DFT results

crystal; space group; expt.; theory; volume [Å³/atom]
ZnPdScO4; C2/c; -; DFT-r2SCAN; 11.7
monoclinic PdBr₃F; #12; -; DFT-r2SCAN; 23.5
trigonal RuTa₂; #164; -; DFT-r2SCAN; 16.3
monoclinic C₁₈H₁₄Cl₂CoN₂; #13; -; r²SCAN+rVV10; 10.2
tetragonal Zn₃PtMg₄; #123; -; DFT-r2SCAN; 16.9
tetragonal AlAsS₄; #82; -; r²SCAN+rVV10; 23.4
monoclinic NpPaK₂N₄; #10; -; DFT-r2SCAN; 17.6
rhombohedral NpCePSe; #160; -; DFT-r2SCAN; 25.8
monoclinic CuGa₂Cl₈ (copper(II) tetrachlorogallate); #14; volume = 26.94 Å³/atom (diffraction); r²SCAN+U+rVV10; 25.4
Au2Zn3Ga; Pmc21; -; DFT-r2SCAN; 16.4
orthorhombic FeHf₄N₂; #63; -; DFT-r2SCAN; 14.5
monoclinic Re₂PdBa₄O₁₂; #12; -; DFT-r2SCAN; 14.4
K3CePa2O9; P-3m1; -; DFT-r2SCAN; 16.6
triclinic C₈H₂₄AlGe₂P; #2; -; r²SCAN+rVV10; 9.9
orthorhombic Pt₅Pd₂Rh; #69; -; DFT-r2SCAN; 15.1
orthorhombic CuTmSrSe₃; #63; -; DFT-r2SCAN; 23.9
monoclinic Ag₂K₂TeSe₄; #12; -; r²SCAN+rVV10; 26.3
orthorhombic Co₃MnHf₄; #47; -; DFT-r2SCAN; 15.7
tetragonal Mo₂Si; #140; -; DFT-r2SCAN; 14.4
orthorhombic OsFeSc; #74; -; DFT-r2SCAN; 15.7
cubic GaCm₃Br₃; #221; -; r²SCAN+rVV10; 29.1
monoclinic In₇Au₄Ca₃; #12; -; DFT-r2SCAN; 23.6
Ni2ZrTe3; C2/m; -; DFT-r2SCAN; 24.0
Sr2Cu3O4I2; I4/mmm; -; DFT-r2SCAN; 20.1
LaYCuSi3; Fmmm; -; DFT-r2SCAN; 20.1
cubic Cu₃Ge (tricopper germanide); #225; -; DFT-r2SCAN; 12.4
LiPd3Ga; Cmcm; -; DFT-r2SCAN; 13.8
Cs2CaMgBi2; P-4m2; -; r²SCAN+rVV10; 40.8
orthorhombic ZnAuY₃; #63; -; DFT-r2SCAN; 25.0
tetragonal ZnCu₂La₃; #123; -; DFT-r2SCAN; 25.0
Pb2CoPaS5; Cmc21; -; DFT-r2SCAN; 23.8
Y6SnAs3S2; C2/m; -; DFT-r2SCAN; 24.5